Calculations on SnSi2GeO8 (No. 5) (uniaxial [010] strain of +3.6%) with r2SCAN meta-GGA yield a mean atomic volume of 15.5 A^3/atom.
Experiment gives unstrained PtGa2 (CaF2 type, Fm-3m) a band gap of 0 eV (a metal, no gap). With r2SCAN meta-GGA, we obtain for CaF2-type PtGa2 (+1.6% equibiaxial strain in (001)) a calculated Eg of 0.00 eV.
With GGA-PBEsol, we obtain for MoNbN2 (No. 123) a ρ of 8.868 g/cc, an avg. NN distance rNN of 2.165 angstrom, a cell length a of 3.063 angstrom, a unit cell dimension c of 4.329 angstrom and a mean bond length between the Mo site and its 6 nearest neighbours of 2.165 angstrom.
As measured, LiCoO2 (R-3m) has a highest zone-centre phonon of 594 cm⁻¹ (powder, Raman mapping). With MACE-MPA-0+D3(BJ) (machine-learned potential), we obtain for O3-LCO (remark: without LO-TO splitting) a highest optical phonon frequency at Γ of 558 1/cm.
With GGA-PBE, we obtain for VSnS4 (P-3m1) a magnetization M of 0.17 μB per atom.
With MACE-MPA-0+D3(BJ) (machine-learned potential), we obtain for Pb2TiSnO6 (No. 225) (remark: without LO-TO splitting) a highest optical phonon frequency at Γ of 772 1/cm.
With SCAN, we obtain for Ag5InSn2 (No. 25) an average DOS within approximately ±0.2 eV of the Fermi level of 0.255 states/eV per atom.
In experiments on ZrN (Fm-3m), the volume is 11.99 Å³/atom (diffraction). With TPSS, we obtain for rocksalt zirconium nitride a mean atomic volume of 12.1 A^3/atom.
With SevenNet-l3i5 (machine-learned potential), we obtain for sodium bismuth sulfide (No. 123) (under 3 GPa pressure) a mean atomic volume of 22.2 A^3/atom.
With revPBE, we obtain for ZrTi3N4 (No. 65) an average DOS within approximately ±0.2 eV of the Fermi level of 0.423 states/eV per atom.
With GGA-PBEsol, we obtain for Rb4CrS4 (No. 215) a mean atomic volume of 30.8 A^3/atom.
With rev-vdW-DF2, we obtain for hexagonal GST (+2% [11-20] uniaxial strain, lateral dimensions fixed) (remark: doubtful: the gap is so narrow that the bands may be inverted) a hole eff. mass (directional harmonic avg.) of 0.056 mₑ.
Calculations on YScAlInN4 (No. 8) (uniaxial [001] strain of +2.4%) with GGA-PBE yield a mean atomic volume of 12.5 A^3/atom.
Calculations on a 2D form of Mo2Se3S with DFT-LDA (remark: doubtful) yield an ionization potential of 5.85 eV.
Calculations on Sc3GaO6 (R-3) with SevenNet-0 (machine-learned potential) yield a formation enthalpy of -3.13 eV/atom.
Calculations on MnS (P63/mmc) (-2.4% uniaxial strain along [11-20], other dimensions held) with GGA-PBE (remark: doubtful) yield an average DOS within approximately ±0.2 eV of the Fermi level of 0.117 states/eV per atom.
With GGA-PBE, we obtain for GaAlNSb (P3m1) a formation enthalpy of 0.08 eV/atom.
With GGA-PBEsol, we obtain for rocksalt aluminum antimonide (No. 225) an average DOS within approximately ±0.2 eV of the Fermi level of 0.567 states/eV per atom, a Fermi velocity averaged over the Fermi surface of 8.942 10⁵ m/s and an energy relative to zinc blende of 146.2 meV per atom.
Calculations on In2AlP2As (No. 156) with GW (G₀W₀@PBE) yield a calculated Eg of 1.37 eV.
With GGA-PBEsol, we obtain for Rb2MoHgF6 (No. 225) a formation enthalpy of -2.28 eV/atom.
Measurements on unstrained MnRhNiSn (L2_1 Heusler, Fm-3m) find a saturation moment per atom of 1.01 μB. Calculations on MnRhNiSn (No. 216) (+3% equibiaxial strain in (111)) with GGA-PBEsol yield a magnetization M of 1.07 μB per atom.
Calculations on Li2GaBO4 (No. 12) with DFT-LDA yield an electron effective mass of 0.52 mₑ.
With GGA-PBEsol, we obtain for SnGeSb2TeSe4 (No. 8) (remark: doubtful: it includes the strain energy of another functional's geometry) a formation enthalpy of -0.21 eV/atom.
With GGA-PBE, we obtain for Al3InN4 (No. 221) a mean atomic volume of 9.8 A^3/atom.
Calculations on KNa2SbI6 (No. 83) with PET-MAD-S 1.6 (machine-learned potential) (remark: without LO-TO splitting) yield a highest optical phonon frequency at Γ of 242 1/cm.
Calculations on niobium arsenide (No. 225) with GGA-PBEsol yield a formation enthalpy of -0.28 eV/atom.
With PET-OMAD-S+D3(BJ) (machine-learned potential), we obtain for Hg4GeS6 (No. 9) (+1.5% equibiaxial strain in (001)) a mean atomic volume of 22.7 A^3/atom.
With BLYP, we obtain for a 2D form of molybdenum disulphide an ionization potential of 5.69 eV.
With GGA-PBEsol, we obtain for a 2D form of gallium telluride (both in-plane lattice constants changed by +1.2%) a calculated minimum direct band gap of 1.692 eV.
Calculations on LiBaGaF6 (No. 162) with GGA-PBE yield a formation enthalpy of -2.85 eV/atom.
Calculations on Ti2Nb3N5 (No. 12) (uniaxial [100] strain of +2%) with r2SCAN meta-GGA yield an average DOS within approximately ±0.2 eV of the Fermi level of 0.401 states/eV per atom, an E_strained − E_unstrained of 2.718 meV per atom and a uniaxial stress (tension positive) of 5.019 GPa.
Calculations on SnSi7 (Cm) with GGA-PBEsol yield a mean atomic volume of 21.6 A^3/atom.